compound; space group; case; theory; remark; result; experiment
cubic Zn₂Ti₃O₈; -; point defect Oᵢ, in the growth that favours it most; r²SCAN with HSE06 band edges; -; E_form (EF at midgap) 2.58 eV; -
(011)-oriented orthorhombic yttrium molybdate surface; Pbcn; O (out of 3 O) termination above O, MoO, O, O, O, 2 O (out of 3 O) and O, from the bulk band edges; r2SCAN meta-GGA; -; E_vac − E_CBM 4.18 eV; -
Au2O(SeO3)2; Pba2; Cl on O's site, site 2a at 0 0 0.69; DD-RSH-CAM; -; "(+/0) thermodynamic transition level above the valence band edge 2.62 eV; (+/0) thermodynamic transition level below the conduction band edge 1.54 eV; (0/-) thermodynamic transition level above the valence band edge 2.87 eV; (0/-) thermodynamic transition level below the conduction band edge 1.29 eV"; -
monoclinic Ga₂O₃ (gallia); C2/m; Geᵢ diffusion, β-phase, 4+ charge state; r2SCAN meta-GGA; In r2SCAN a form with the displaced host atom further from the guest, or the host further rearranged, lies up to 0.1 eV below the lowest compact form; "migration energy along [0 0 1] 0.88 eV; 3D migration energy Em (upper bound) 2.57 eV"; -
orthorhombic calcium chromium oxide (CaCrO₃); Pnma; (010) face, O termination above Cr and, on the other side, CaO termination above O; r²SCAN+U; -; "averaged surface energy E_surf 1.27 J m⁻²; average isotropic surface stress (positive = tensile) 1.7 N/m"; -
hexagonal lanthanum(III) oxide; P3̄m1; point defect Ti_La; HSE06 hybrid DFT; -; "zero-phonon transition energy for hole capture by the q = 0 defect 3.97 eV; reorganization energy for hole capture by the q = 0 defect 1.46 eV; avg. phonon energy (h⁺ capture at q = 0) 67 meV; lower bound on the Huang–Rhys factor S for hole capture in charge state 0 21.7; classical barrier for nonradiative hole capture in charge state 0 1.08 eV; PL band maximum ħω_max for radiative capture of a VBM hole in charge state 0 2.51 eV"; -
SnVO4; Cmmm; (100) surface, ending in O over SnVO2; r²SCAN+U; -; "unoccupied surface-state position below the conduction band edge 0.14 eV; direction-averaged surface stress (tensile positive) 1.5 N/m"; -
trigonal Cr₂Te₃ (chromium(III) telluride); P3̄1c; -; r2SCAN meta-GGA; -; atomic volume 25.7 Å³/atom; volume = 24.27 Å³/atom (diffraction)
Hf3TiO8; I-42m; (112) surface, ending in 2 O over O, from the bulk band edges; r2SCAN meta-GGA; -; E_vac − E_VBM 7.72 eV; -
orthorhombic tantalum vanadium oxide (TaVO₅); Pnma; (011) face, O termination above half a layer of O and V, from the bulk band edges; HSE06 hybrid DFT; -; E_vac − E_VBM 10.16 eV; -
(110)-oriented cubic Hf-Ni compound HfNi₅ surface; F4̄3m; 2 Ni termination above HfNi₃ and, on the other side, HfNi₃ termination above 2 Ni; r2SCAN meta-GGA; -; "averaged surface energy E_surf 2.43 J m⁻²; average isotropic surface stress (positive = tensile) 2.2 N/m"; -
orthorhombic Mg₂GaSbN₄; Pmn2₁; point defect Mg_Ga; r²SCAN with HSE06 band edges; further charges may be stable; "number of unpaired electrons in the 0 charge state 1; number of unpaired electrons in the -1 charge state 0.00"; -
(011̄2)-oriented dolomite-type SrSn(BO₃)₂ surface; R3̄; half a layer of O termination above B, O, half a layer of O and SrSn; r2SCAN meta-GGA; -; Δz of surface O (positive away from the slab center) -1.86 Å; -
Rb5LiO2Te; P4/mmm; interstitial H; r²SCAN+rVV10 with HSE06 band edges; -; "(+/-) thermodynamic transition level above the valence band edge 1.70 eV; (+/-) thermodynamic transition level below the conduction band edge 0.26 eV"; -
YIn3S6; P21/m; In vacancy, site 2e at 0.6 0.25 0.17, in the growth that favours it most; r²SCAN with HSE06 band edges; further charges may be stable; E_form (EF at midgap) 1.60 eV; -
cubic ZrW₂O₈ (zirconium tungstate); P2₁3; -; r²SCAN with HSE06 band edges; only lower bounds; EC − EF at the n-type dopability limit 0.83 eV; -